We ran a Pourbaix diagram (r²SCAN+U, with tabulated energies of ions and oxides) on Ba2IrNiO6 (C2/m) (pH: 14) and found that its thermodynamic driving force for aqueous decomposition at pH 14 and a potential of 1.23 V is 0.07 eV atom⁻¹, its fraction of atoms, not counting oxygen and hydrogen, that pass into solution or the gas phase at pH 14 and a potential of 1.23 V is 50 % and its V(O-containing solid products)/V(parent) at pH 14, E = 1.23 V is 0.5.

We ran a Pourbaix diagram (r²SCAN+U, with tabulated energies of ions and oxides) on CoO2Rb (P4/nmm) (pH: 14) and found that its thermodynamic driving force for aqueous decomposition at pH 14 and a potential of 1.23 V is 0.32 eV atom⁻¹, its fraction of atoms, not counting oxygen and hydrogen, that pass into solution or the gas phase at pH 14 and a potential of 1.23 V is 50 % and its V(O-containing solid products)/V(parent) at pH 14, E = 1.23 V is 0.5.